Simulation summary

DFT (PBE) run on TiO2 (space group Pnma) finished: volume per atom = 17.0 Å³/atom; vs experiment: TiO2 (P42/mnm): volume 10.40 Å³/atom (diffraction)